(110)-oriented NaCl surface, t_film = 4.0 Å / PBE+D4 / calculated band-gap energy: 4.5 eV [lab value: bulk NaCl (Fm-3m): band gap = 8.5 eV]
Mg2Cd3O5 in C2/m, no. 12 / HSE06@PBE / calculated widest gap in the density of states around EF: 1.898 eV / calculated ε(lowest unoccupied) − ε(highest occupied): 1.898 eV
(10-10)-oriented CoFe surface in R-3m, no. 166, t_film = 4.3 Å / DFT (PBEsol) / surface energy γ: 2.7 J m⁻²
(11-20)-oriented CdNiO2 surface in P3m1, no. 156, t_film = 6.5 Å / PET-OMat-S (machine-learned potential) / surface energy γ: 0.6 J m⁻²
MoReS2Se2 in Cm, no. 8, 2D form, 2-layer / PBE+rVV10L (remark: doubtful) / work function: 4.1 eV
(11-20)-oriented PdAu surface in R-3m, no. 166, t_film = 7.0 Å / DFT-LDA / average nearest-neighbour interatomic distance: 2.703 Å / slab thickness between the outermost nuclei: 5.531 Å / shortest interatomic contact: 2.653 Å
ReW3S6Se2 in P3m1, no. 156 / LAK (remark: doubtful: it includes the strain energy of another functional's geometry) / ΔH_mix relative to W2S3Se (P3m1) and Re2S3Se (P3m1): -7.965 meV/atom
Ga2TeSe in P3m1, no. 156, 2D form, 1 ML / GLLB-SC / calculated band-gap energy: 2.1 eV [lab value: GaTe0.5Se0.5 (alloy, monoclinic, C2/m): band gap = 1.8 eV (nanostructure, photoluminescence)]
(010)-oriented PbSnS2 surface in Amm2, no. 38, t_film = 6.1 Å / r2SCAN meta-GGA / average nearest-neighbour interatomic distance: 2.543 Å / slab thickness between the outermost nuclei: 3.962 Å / shortest interatomic contact: 2.361 Å
(10-10)-oriented InN surface, t_film = 12.2 Å / DFT (PBEsol) / surface energy γ: 1.4 J m⁻²
InAlN2 in P3m1, no. 156, neutral Al-on-In antisite (Al_In), calculated in a cell of 36 atoms / PBE0@PBE / calculated widest gap in the density of states around EF: 2.878 eV / calculated ε(lowest unoccupied) − ε(highest occupied): 2.878 eV [lab value: Al0.5In0.5N (alloy, wurtzite, P63mc): optical gap = 2.56 eV (film, sputtered on sapphire, degenerate n-type 10^20-10^21 cm-3, Burstein-Moss shifted)]
RuCoAl2 in P4/mmm, no. 123 / PET-OMat-S (machine-learned potential) (remark: without LO-TO splitting) / ω_max(Γ): 365 1/cm
CrOCl in Pmmn, no. 59 / rev-vdW-DF2 / cell volume per atom: 16 Å³ per atom
CdH2O2 in P-3m1, no. 164, 2D form, 4-layer / r2SCAN+rVV10 / energy of cleavage: 0.6 J m⁻²
Hf3S2Se2Te2 in C2/m, sheet, 2 layers / PBE+D3(BJ) / calculated band-gap energy: 0.0 eV
(100)-oriented SiGe surface in I-4m2, no. 119, film thickness: 3.9 Å, termination: H / SevenNet-l3i5 (machine-learned potential) / surface energy referenced to the bulk and molecular H2: 0.251 J m⁻²
Al8P3As5 in Cm, no. 8, neutral Al vacancy (V_Al) (site 5 of 8), 32 atoms per supercell, pure elements as reference / MACE-MPA-0 (machine-learned potential) / formation energy: 3.8 eV
(11-20)-oriented AlN surface, t_film = 6.3 Å / AM05 / calculated band-gap energy: 2.9 eV [lab value: bulk AlN (2H, P63mc): band gap = 6.2 eV (direct)]
In3AlGaAsSb4 in Cm, no. 8 / DFT (PBE) / formation energy per atom: -0.2 eV per atom
(11-20)-oriented MgHgSeTe surface in R3m, no. 160, t_film = 6.7 Å / WC / E_vac − E_CBM: 3.9 eV
SnGeBi4Se8 in Cm, no. 8 / PET-OMAD-S+D3(BJ) (machine-learned potential) (remark: without LO-TO splitting) / ω_max(Γ): 196 1/cm
Ni2PI in Cm / DFT-LDA (remark: doubtful: it includes the strain energy of another functional's geometry) / formation energy per atom: -0.3 eV per atom
GaS, Sn substituting for Ga in a sheet, 1 in 18 / DFT-LDA / work function: 4.5 eV
(010)-oriented WMoSi4 surface in Cmmm, no. 65, t_film = 3.9 Å / DFT (PBE) / density of states within about 0.2 eV of the Fermi energy: 1.127 states/eV per atom